DFT results

Formula & Space group & System & experiment & Method & Remark & Result \\
\hline
Cd1 Mg1 S1 Se1 & Pmm2 & -2% (001) biaxial strain & - & PBEsol & - & volume 25.0 Å³ per atom \\
PtWSe4 & P2/m & - & - & r2SCAN+rVV10 & doubtful: it includes the strain energy of another functional's geometry & formation energy -0.25 eV per atom \\
Cd1 Cu2 Ge1 O4 & P-3m1 & - & - & MACE-MPA-0 (machine-learned potential) & doubtful: it includes the strain energy of another functional's geometry & formation energy -0.77 eV per atom \\
Gd4Co4Ge7 & I4/mmm & - & - & PBE+U & - & largest spin moment on one atom 6.930 μB \\
Sc2GaAlO6 & P-6m2 & -3% biaxial strain in the (0001) plane, other dimensions held & - & LDA & - & mean distance to the nearest neighbour 1.888 Å; shortest distance from Al to its first shell of neighbours 1.809 Å; longest distance from Al to its first shell of neighbours 1.828 Å \\
HfMo intermetallic & Pm-3m & same cell size and shape as TiMo & - & PBEsol & - & density of states within about 0.2 eV of the Fermi level 1.360 states/eV per atom; mean Fermi velocity 5.342 10⁵ m/s \\
MnFePtNi & P4mm & - & - & PBE & not the ground state & net magnetic moment 1.93 μB per atom \\
Fe3Co2Ni2 & Cm & +4.5% biaxial strain in the (010) plane, other dimensions held & - & EAM (force field) & - & energy relative to the unstrained cell 48.41 meV/atom; mean in-plane stress, positive in tension 13.83 GPa \\
Ge1 Si3 & P-4m2 & - & - & PBEsol & - & lattice constant a 3.888 Å; lattice constant c 5.494 Å; density 3.136 g/cm³; mean distance to the nearest neighbour 2.372 Å; shortest distance from Si to its first shell of neighbours 2.363 Å; longest distance from Si to its first shell of neighbours 2.398 Å \\
ilmenite-type zinc metasilicate & R-3 & - & ZnSiO3 (phase not stated): formation enthalpy = -2.6171 eV/atom (298 K) & PBEsol & - & formation energy -2.26 eV per atom \\
vanadium tungsten nitride (V2WN3) & P-62c & - & - & PBEsol & - & formation energy -1.13 eV per atom \\
Ta4Ge3C & P-43m & - & - & LDA & - & formation energy 0.73 eV per atom \\
barium zirconium tin oxide (Ba2ZrSnO6) & P4/mmm & - & - & r²SCAN & - & density 6.649 g/cm³; mean distance to the nearest neighbour 2.250 Å; lattice constant a 5.884 Å; lattice constant c 4.188 Å; mean distance from the Zr site to its 6 nearest neighbours 2.094 Å \\
Zr3Hf3N8 & Imm2 & - & - & PBE & - & lowest optical phonon at the zone centre (negative if imaginary) 63.44 cm⁻¹ \\
BST50 & Amm2 & same cell size and shape as BaCaTi2O6 & - & PBE & - & mean distance to the nearest neighbour 2.061 Å; mean distance from the Sr site to its 5 nearest neighbours 2.690 Å \\
As5 Ga8 P3 & P2 & uniaxial strain ∥ [100]: -1.5% & - & CHGNet 0.3.0 (machine-learned potential) & - & volume 22.4 Å³ per atom \\
SnSi3 & P-4m2 & - & - & GFN1-xTB (tight binding) & without LO-TO splitting & highest zone-center phonon frequency 455 cm⁻¹ \\
yttrium magnesium silicide (YMg3Si2) & P6/mmm & pressure: 1.5 GPa & - & PBE & - & density of states within about 0.2 eV of the Fermi level 0.465 states/eV per atom \\
Cd2As3I & C2/c & - & a = 8.436, b = 9.594, c = 7.952 Å (diffraction structure refinement, on the paper's own axes) & PBE & - & density 5.678 g/cm³; mean distance to the nearest neighbour 2.636 Å; lattice constant a 8.602 Å; lattice constant b 9.776 Å; lattice constant c 8.155 Å; β of the conventional cell 100.5 ° \\
GdPtHgZn intermetallic & F-43m & - & - & PBEsol & - & net magnetic moment 1.78 μB per atom \\
hafnium titanium oxide (HfTi3O8) & Cmmm & -3% (100) biaxial strain & - & PBE+U & - & mean electron effective mass 0.78 electron masses \\
KInOSe & Pmm2 & +1.2% uniaxial strain along [100] & - & PBEsol & - & volume 25.7 Å³ per atom \\
S3 Se1 Ti1 W1 & P3m1 & - & - & GFN1-xTB (tight binding) & - & elastic constant C44 5.60 GPa; Poisson's ratio (Hill average) 0.324 \\
zirconium oxide & P42/nmc & - & - & rigid-ion Morse (force field) & doubtful: the result may have an error that comes from the set-up or the analysis & lowest optical phonon at the zone centre (negative if imaginary) 211.1 cm⁻¹ \\